Simulation summary

A sheet of PbSb2Te4 was studied in hybrid DFT (HSE06), where its calculated min. direct gap equals 1.340 eV.

Within SCAN, SiGeO4 (space group P1) is found to have a calculated min. direct gap of 5.122 eV.

monoclinic La<sub>4</sub>S<sub>5</sub>O (space group No. 8) (-1.2% biaxial strain in the (001) plane) was studied in HSE06@PBE, where its calculated min. direct gap equals 3.638 eV.

Within DFT-PBE, MgCd2O3 (space group Cmc21) is found to have a calculated min. direct gap of 0.804 eV.

Al3P2As (space group P3m1) was studied in PBE0, where its calculated min. direct gap equals 3.948 eV.

monoclinic SnSSe (space group No. 9) (+0.8% uniaxial strain along [010]) was studied in PBE0, where its calculated min. direct gap equals 3.231 eV.

Within hybrid DFT (HSE06), rhombohedral scandium lutetium aluminum oxide Sc<sub>2</sub>LuAlO<sub>6</sub> (space group No. 146) (on the lattice of Sc2BiAlO6) is found to have a calculated min. direct gap of 6.238 eV.

Within hybrid DFT (HSE06), orthorhombic magnesium cadmium zinc sulfide MgCd<sub>2</sub>ZnS<sub>4</sub> (space group No. 47) (at 9 GPa) is found to have a calculated min. direct gap of 1.403 eV.

orthorhombic cesium yttrium cadmium selenide CsYCdSe<sub>3</sub> (space group No. 63) (+2.4% shear strain between [010] and [001]) was studied in HSE06@PBE, where its calculated min. direct gap equals 3.070 eV. Experiment gives CsYCdSe3 (Cmcm) an optical gap of 2.54 eV (for light along the 11.1 Å axis, at an unstated temperature, by optical absorption, on a single crystal).

Within GW (G0W0@PBE), wurtzite boron nitride (+2% uniaxial strain along [1-100], other dimensions held) is found to have a calculated min. direct gap of 10.04 eV. When BN (hexagonal (layered), P63/mmc) is measured, the smallest direct gap is 6.42 eV (film, 300 K, photocurrent excitation spectroscopy).

monoclinic magnesium cadmium zinc arsenide Mg<sub>4</sub>CdZnAs<sub>4</sub> (space group No. 6) (-1% biaxial strain in the (100) plane) was studied in DFT-PBEsol, where its calculated min. direct gap equals 0.457 eV.

monoclinic magnesium zinc oxide MgZn<sub>5</sub>O<sub>6</sub> (space group No. 8) was studied in r2SCAN+D3(BJ), where its calculated min. direct gap equals 1.525 eV.

Within revPBE, trigonal copper indium gallium oxide Cu<sub>2</sub>InGaO<sub>4</sub> (space group No. 164) (on the lattice of Cu2InAlO4) is found to have a calculated min. direct gap of 0.999 eV.

Within DFT (r2SCAN), monoclinic magnesium cadmium zinc sulfide Mg<sub>3</sub>Cd<sub>3</sub>Zn<sub>2</sub>S<sub>8</sub> (space group No. 12) is found to have a calculated min. direct gap of 1.545 eV.

tetragonal perovskite lead(II) titanate was studied in GW (G0W0@LDA), where its calculated min. direct gap equals 3.777 eV.

Within WC, orthorhombic MoW<sub>3</sub>S<sub>4</sub>Se<sub>4</sub> (space group No. 25) (at 0.5 GPa) is found to have a calculated min. direct gap of 0.883 eV.

Within DFT-PBEsol, monoclinic Al<sub>6</sub>P<sub>3</sub>AsSb<sub>2</sub> (space group No. 6) is found to have a calculated min. direct gap of 0.579 eV.

Within DFT-PBEsol, rhombohedral zirconium tin sulfide ZrSn<sub>3</sub>S<sub>8</sub> (space group No. 166) is found to have a calculated min. direct gap of 0.652 eV.

orthorhombic hafnium zirconium oxide Hf<sub>3</sub>ZrO<sub>8</sub> (space group No. 38) (on the lattice of Hf3TiO8) was studied in hybrid DFT (HSE06), where its calculated min. direct gap equals 6.278 eV.

monoclinic Ti<sub>3</sub>SiO<sub>8</sub> (space group No. 12) (-1% biaxial strain in the (001) plane) was studied in GFN1-xTB (tight binding), where its calculated min. direct gap equals 1.479 eV.

Within BLYP, orthorhombic sodium lithium aluminum selenide NaLiAl<sub>2</sub>Se<sub>4</sub> (space group No. 20) is found to have a calculated min. direct gap of 2.686 eV.

Within HSEsol, a 2D form of AuBr (aurous bromide) (+1.5% uniaxial strain in its plane, at right angles to a shortest lattice vector) is found to have a calculated min. direct gap of 2.997 eV.

Within hybrid DFT (HSE06), a 2D form of BiSbI<sub>6</sub> (+1% uniaxial strain along a shortest lattice vector) is found to have a calculated min. direct gap of 3.031 eV.

tetragonal Ba<sub>2</sub>InNbO<sub>6</sub> (barium indium niobate) (space group No. 123) was studied in revPBE, where its calculated min. direct gap equals 1.426 eV.